DFT results

Task: estimate the r2SCAN result for tetragonal Y$_{3}$SiN$_{4}$H (I4/mcm).
Answer: cell volume per atom 11.9 Å3/atom

Task: estimate the PBEsol result for hexagonal GaNi$_{2}$Mg$_{3}$La$_{3}$ (P-62m).
Answer: cell volume per atom 22.2 Å3/atom

Q: What does r2SCAN give for hexagonal Sc$_{3}$CO$_{2}$ (P6$_{3}$/mmc)?
A: The cell volume per atom is 11.8 Å3/atom.

Task: estimate the r2SCAN result for CaScHf2N4 (P63/mmc).
Answer: cell volume per atom 12.2 Å3/atom

Task: estimate the r2SCAN result for tetragonal MgCsAs (P4/nmm).
Answer: cell volume per atom 31.1 Å3/atom

Task: estimate the r2SCAN result for monoclinic MnMo$_{3}$Si$_{8}$ (C2/m).
Answer: cell volume per atom 13.0 Å3/atom

Q: What does r2SCAN give for orthorhombic Al$_{24}$OsRe$_{23}$Si$_{24}$ (Amm2)?
A: The cell volume per atom is 13.5 Å3/atom.

Q: What does r2SCAN+rVV10 give for rhombohedral MnTb$_{7}$Br$_{12}$ (R-3)?
A: The cell volume per atom is 30.7 Å3/atom.

Task: estimate the r2SCAN result for Ni(C4H6N8)(N3)2 (P-1).
Answer: cell volume per atom 10.2 Å3/atom
Experiment gives it a volume of 10.23 Å³/atom (293 K, diffraction).

Task: estimate the r2SCAN+rVV10 result for trigonal Cu$_{6}$Cs (P-3m1).
Answer: cell volume per atom 23.7 Å3/atom

Task: estimate the PBEsol result for trigonal CuNiSr (P-3m1).
Answer: cell volume per atom 22.5 Å3/atom

Q: What does r2SCAN give for Ba2TiNbO6 (Fm-3m)?
A: The cell volume per atom is 13.3 Å3/atom.

Q: What does r2SCAN give for monoclinic SnCu$_{2}$Cs$_{2}$O$_{4}$ (C2/c)?
A: The cell volume per atom is 23.6 Å3/atom.

Task: estimate the r2SCAN result for rhombohedral Fe$_{6}$Mn$_{2}$N$_{9}$H (R3m).
Answer: cell volume per atom 10.2 Å3/atom

Task: estimate the r2SCAN result for TlSe-type GaInTe$_{2}$ (no spin).
Answer: cell volume per atom 30.9 Å3/atom

Q: What does r2SCAN give for trigonal Zr$_{2}$PuLi$_{6}$N$_{6}$ (P-31m)?
A: The cell volume per atom is 10.6 Å3/atom.